Pb2GeSi3C6 [P31m] / PBEsol / polycrystalline longitudinal sound velocity: 6.842 km/s / shear sound speed (polycrystalline): 4.131 km/s / Θ_D (elastic): 579.6 K
InN (indium nitride) [F4̄3m, cubic] / MACE-MPA-0 (machine-learned potential) / polycrystalline longitudinal sound velocity: 5.138 km/s / shear sound speed (polycrystalline): 2.666 km/s / Θ_D (elastic): 351.0 K [experiment: InN (P63mc): Debye temperature 660 K (298 K)]
Al3InGa2Sb6 [P1] / PET-OMAD-S (machine-learned potential) / polycrystalline longitudinal sound velocity: 4.063 km/s / shear sound speed (polycrystalline): 2.237 km/s / Θ_D (elastic): 239.7 K
antiperovskite Ca₃SnO [Pm3̄m, cubic] / MACE-MPA-0 (machine-learned potential) / polycrystalline longitudinal sound velocity: 5.723 km/s / shear sound speed (polycrystalline): 3.480 km/s / Θ_D (elastic): 402.0 K
LaFeO₃ (lanthanum ferrite) [Pm3̄m, cubic] / r2SCAN (remark: doubtful) / polycrystalline longitudinal sound velocity: 6.175 km/s / shear sound speed (polycrystalline): 3.491 km/s / Θ_D (elastic): 509.1 K
InAlGaN₃ [Cm, monoclinic] / PET-OMat-S+D3(BJ) (machine-learned potential) / polycrystalline longitudinal sound velocity: 7.016 km/s / shear sound speed (polycrystalline): 3.919 km/s / Θ_D (elastic): 560.9 K
Ga₆AlIn₅As₃Sb₉ [Cm, monoclinic] / PET-OMat-S (machine-learned potential) / polycrystalline longitudinal sound velocity: 3.794 km/s / shear sound speed (polycrystalline): 2.145 km/s / Θ_D (elastic): 226.1 K
Sn₂SiGe₃N₈ [Pm, monoclinic] / PBEsol / polycrystalline longitudinal sound velocity: 6.101 km/s / shear sound speed (polycrystalline): 3.309 km/s / Θ_D (elastic): 466.6 K
SnSi2GeO8 [P2] / PBEsol / polycrystalline longitudinal sound velocity: 8.660 km/s / shear sound speed (polycrystalline): 4.794 km/s / Θ_D (elastic): 761.4 K
Si₄Ge₃C [P4̄3m, cubic] / PBE / polycrystalline longitudinal sound velocity: 6.804 km/s / shear sound speed (polycrystalline): 4.078 km/s / Θ_D (elastic): 507.0 K
rock-salt sodium bromide [Fm3̄m, cubic] / SevenNet-l3i5 (machine-learned potential) / polycrystalline longitudinal sound velocity: 3.253 km/s / shear sound speed (polycrystalline): 1.813 km/s / Θ_D (elastic): 199.0 K [experiment: longitudinal speed of sound 3.355 km/s (rock salt, 295 K, Hill average of single-crystal elastic constants, ultrasonic pulse), transverse speed of sound 1.885 km/s (298 K), Debye temperature 225 K (from elastic constants at 4.2 K)]
In6PNAs2Sb2 [Cm] / PET-MAD-S 1.6 (machine-learned potential) / polycrystalline longitudinal sound velocity: 3.949 km/s / shear sound speed (polycrystalline): 2.059 km/s / Θ_D (elastic): 228.0 K
Al₄PSb₂As [Cm, monoclinic] / PBE / polycrystalline longitudinal sound velocity: 5.393 km/s / shear sound speed (polycrystalline): 3.085 km/s / Θ_D (elastic): 344.9 K
W (tungsten) [Im3̄m, cubic] / PET-MAD-S 1.6 (machine-learned potential) / polycrystalline longitudinal sound velocity: 4.578 km/s / shear sound speed (polycrystalline): 2.562 km/s / Θ_D (elastic): 337.4 K [experiment: longitudinal speed of sound 5410 m/s, transverse speed of sound 2.89 km/s (polycrystal, 295 K), Debye temperature 383 K (A2)]
In6P2Sb3As [Pmm2] / SevenNet-l3i5 (machine-learned potential) / polycrystalline longitudinal sound velocity: 3.652 km/s / shear sound speed (polycrystalline): 1.912 km/s / Θ_D (elastic): 200.9 K
c-silicon / r2SCAN / polycrystalline longitudinal sound velocity: 9.025 km/s / shear sound speed (polycrystalline): 5.444 km/s / Θ_D (elastic): 658.4 K [experiment: longitudinal speed of sound 9101 m/s, transverse speed of sound 5.34 km/s, Debye temperature 645 K (cubic, single crystal)]
Al₅InN₂P₄ [Pm, monoclinic] / MACE-MPA-0 (machine-learned potential) / polycrystalline longitudinal sound velocity: 7.016 km/s / shear sound speed (polycrystalline): 3.672 km/s / Θ_D (elastic): 469.3 K
zinc-blende AlP [F-43m] / PBEsol / polycrystalline longitudinal sound velocity: 7.933 km/s / shear sound speed (polycrystalline): 4.404 km/s / Θ_D (elastic): 533.4 K [experiment: Debye temperature 687 K (300 K)]
half-Heusler LiCdAs / PBE (remark: doubtful) / polycrystalline longitudinal sound velocity: 4.041 km/s / shear sound speed (polycrystalline): 2.290 km/s / Θ_D (elastic): 274.2 K
normal spinel Mg2SnO4 [Fd-3m] / PBE / polycrystalline longitudinal sound velocity: 6.974 km/s / shear sound speed (polycrystalline): 3.769 km/s / Θ_D (elastic): 552.5 K [experiment: longitudinal speed of sound 6.83 km/s (spinel, polycrystal), transverse speed of sound 3.91 km/s (spinel, polycrystal)]
Al₄As₃P [P4̄3m, cubic] / PET-OMAD-S+D3(BJ) (machine-learned potential) / polycrystalline longitudinal sound velocity: 6.026 km/s / shear sound speed (polycrystalline): 3.266 km/s / Θ_D (elastic): 389.4 K
B1 sodium chloride / PBE / polycrystalline longitudinal sound velocity: 4.536 km/s / shear sound speed (polycrystalline): 2.612 km/s / Θ_D (elastic): 304.1 K [experiment: longitudinal speed of sound 4.55 km/s (halite, isotropic polycrystalline average), transverse speed of sound 2.612 km/s (rock salt, 300 K, Hill average from single-crystal constants, ultrasonic pulse), Debye temperature 280 K (calorimetric, fit at T near theta/2)]
fcc nickel / EAM (force field) / polycrystalline longitudinal sound velocity: 5.759 km/s / shear sound speed (polycrystalline): 3.109 km/s / Θ_D (elastic): 465.9 K [experiment: longitudinal speed of sound 5.6 km/s (isotropic), transverse speed of sound 2960 m/s (from measured elastic properties), Debye temperature 375 K (coarse-grained)]
diamond (carbon) / LDA / polycrystalline longitudinal sound velocity: 18.18 km/s / shear sound speed (polycrystalline): 12.27 km/s / Θ_D (elastic): 2257 K [experiment: longitudinal speed of sound 18.2 km/s (diamond, 298 K), transverse speed of sound 12300 m/s (diamond), Debye temperature 2230 K (compiled low-temperature limit)]